DFT results

Calculations on hexagonal CuTlSe (space group P6_3/mmc, #194) with RPA@r2SCAN (remark: doubtful: it includes the strain energy of another functional's geometry) yield an energy of formation of -0.35 eV/atom. In the lab, CuTlSe (P4/nmm) shows a formation enthalpy of -81.37 kJ/mol (298 K, EMF of cells with a Cu+ solid electrolyte).

With RPA@r2SCAN, we obtain for BaAl2ZrO6 (space group R32) an energy of formation of -3.19 eV/atom.

Calculations on monoclinic Zr2NbTe3SSe2 (space group Cm, #8) with optPBE-vdW yield an energy of formation of -1.00 eV/atom.

With LAK, we obtain for MoCu3Se4 (space group P-43m) (remark: doubtful: it includes the strain energy of another functional's geometry) an energy of formation of -0.37 eV/atom.

With PET-OMAD-S (machine-learned potential), we obtain for rhombohedral Ag6Ta7 (space group R-3m, #166) an energy of formation of 0.36 eV/atom.

With r2SCAN+rVV10, we obtain for WPtCu (space group I4mm) an energy of formation of 0.09 eV/atom.

With vdW-DF3-opt1, we obtain for orthorhombic ZnAuCsSe2 (space group Cmme, #67) (remark: doubtful: it includes the strain energy of another functional's geometry) an energy of formation of -0.74 eV/atom.

With HSE06, we obtain for orthorhombic Pt2Cr (space group Immm, #71) (remark: not the ground state; doubtful) an energy of formation of 0.20 eV/atom.

With PBEsol, we obtain for rhombohedral CuAlS2 (copper aluminum disulfide) (space group R3m, #160) an energy of formation of -0.73 eV/atom.

Calculations on orthorhombic SnSi5C2 (space group Pmm2, #25) with r2SCAN yield an energy of formation of 0.56 eV/atom.

With TPSS, we obtain for cubic InAg (space group Pm-3m, #221) an energy of formation of 0.04 eV/atom.

With AM05, we obtain for B11 AuTi (space group P4/nmm, #129) (remark: doubtful: it includes the strain energy of another functional's geometry) an energy of formation of -0.46 eV/atom.

With rVV10, we obtain for ScTaS4 (space group P2/m) an energy of formation of -1.47 eV/atom.

With PBEsol, we obtain for Cr5NiS8 (space group P2/m) an energy of formation of -0.66 eV/atom.

Calculations on triclinic As4SO7 (space group P-1, #2) with r2SCAN+D3(BJ) yield an energy of formation of -1.10 eV/atom.

With rVV10, we obtain for hexagonal RuN3O3Br (space group P6_3mc, #186) an energy of formation of -0.22 eV/atom.

With rMS-RPBEl, we obtain for Cr2SnC (space group R3m) an energy of formation of 0.12 eV/atom.

With r2SCAN, we obtain for trigonal Pb2Sn4STe5 (space group P3m1, #156) an energy of formation of -0.36 eV/atom.

With r2SCAN, we obtain for Cr3Pb3STe5 (space group Cm) an energy of formation of -0.38 eV/atom.

With r2SCAN+D3(BJ), we obtain for trigonal Pt2HfS6 (space group P-31m, #162) an energy of formation of -0.89 eV/atom.

Calculations on monoclinic Zn2Hg4CdBeTe8 (space group Cm, #8) with PBEsol yield an energy of formation of -0.22 eV/atom.

Calculations on monoclinic Cr2La2C3 (space group C2/m, #12) with optPBE-vdW yield an energy of formation of -0.29 eV/atom.

With WC, we obtain for orthorhombic ZnMoO4 (zinc molybdate) (space group Cmcm, #63) (remark: doubtful: it includes the strain energy of another functional's geometry) an energy of formation of -1.96 eV/atom. Measurements on ZnMoO4 (P-1) find a formation enthalpy of -1139.7 kJ/mol, or -1.9687 eV/atom.

With rev-vdW-DF2, we obtain for trigonal Ga3InP4 (space group P3m1, #156) an energy of formation of -0.32 eV/atom.

With PBEsol, we obtain for Cr3NiP4 (space group Cm) an energy of formation of -0.58 eV/atom.

Calculations on monoclinic NbHfMgC (space group P2/m, #10) with r2SCAN yield an energy of formation of -0.45 eV/atom.

With WC, we obtain for cubic AlCr (space group Fd-3m, #227) an energy of formation of -0.09 eV/atom.

With PBEsol, we obtain for hexagonal GaZn4Pt2Si (space group P-6m2, #187) an energy of formation of -0.39 eV/atom.

With r2SCAN, we obtain for orthorhombic NbTaCr2C4 (space group Imma, #74) (Imma configuration, 62% heteroatomic pairs) (remark: not the ground state) an energy of formation of -0.32 eV/atom.

Calculations on rhombohedral CoRuO3 (space group R-3, #148) with r2SCAN (remark: doubtful: it includes the strain energy of another functional's geometry) yield an energy of formation of -1.09 eV/atom.

With PBEsol, we obtain for cubic Ga6Sr (space group Pm-3m, #221) an energy of formation of 0.08 eV/atom.

Calculations on α-ThSi2-type LaSi2 (space group I41/amd) with r2SCAN+D3(BJ) yield an energy of formation of -0.74 eV/atom. When it is measured, the formation enthalpy is -44.4 kcal/mol (298 K).